[PBE+U] orthorhombic CdCoTa2O7 (Ima2, orthorhombic): lattice parameter a = 7.356 angstrom, lattice constant b = 10.43 angstrom, lattice parameter c = 7.433 angstrom
[PBEsol] Hf2TiNb2N5 (Immm): lattice parameter a = 3.109 angstrom, lattice constant b = 4.396 angstrom, lattice parameter c = 15.53 angstrom, mass density = 10.34 g/cm3, average distance from each atom to its closest neighbor = 2.173 angstrom
[PBEsol] tetragonal Pb2HfTiO6 (P4/mmm, tetragonal): lattice parameter a = 4.035 angstrom, lattice parameter c = 7.985 angstrom, mass density = 9.410 g/cm3, average distance from each atom to its closest neighbor = 2.137 angstrom, shortest interatomic distance involving Pb = 2.772 angstrom
[PBEsol] monoclinic AuIn4 (C2/m, monoclinic), biaxially strained by +2% in the (100) plane: lattice parameter a = 5.974 angstrom, lattice constant b = 3.623 angstrom, lattice parameter c = 11.29 angstrom, mass density = 9.026 g/cm3, average distance from each atom to its closest neighbor = 2.942 angstrom, minimum first-shell distance around Au = 2.807 angstrom
[PBE] tetragonal WReO6 (P4/mmm, tetragonal), biaxially strained by +0.75% in the (001) plane: lattice parameter a = 5.414 angstrom, lattice parameter c = 3.794 angstrom, mass density = 6.958 g/cm3, average distance from each atom to its closest neighbor = 1.894 angstrom, minimum first-shell distance around W = 1.897 angstrom, maximum distance from W to its first-shell neighbors = 1.936 angstrom
[r²SCAN] orthorhombic Ba2YInSe5 (Cmc21, orthorhombic), biaxially strained by +4.5% in the (001) plane: lattice parameter a = 4.481 angstrom, lattice constant b = 19.85 angstrom, lattice parameter c = 12.89 angstrom, mass density = 5.059 g/cm3, average distance from each atom to its closest neighbor = 2.828 angstrom, minimum first-shell distance around Se = 2.534 angstrom [measured: Ba2YInSe5 (Cmc21): a = 4.252, b = 18.74, c = 13.271 Å (153 K, diffraction, on the paper's own axes)]
[PBEsol] Pb4SnSe5 (I4/mmm), -1.5% biaxial strain in the (001) plane: lattice parameter a = 4.228 angstrom, lattice parameter c = 30.44 angstrom, mass density = 8.192 g/cm3, average distance from each atom to its closest neighbor = 2.985 angstrom, minimum first-shell distance around Pb = 2.990 angstrom, maximum distance from Pb to its first-shell neighbors = 3.092 angstrom
[PBEsol] monoclinic ordered AlAs0.25Sb0.75 (Cm, monoclinic), biaxially strained by +1.5% in the (010) plane: lattice parameter a = 14.38 angstrom, lattice constant b = 4.241 angstrom, lattice parameter c = 7.513 angstrom, mass density = 4.035 g/cm3, average distance from each atom to its closest neighbor = 2.588 angstrom, minimum first-shell distance around Al = 2.502 angstrom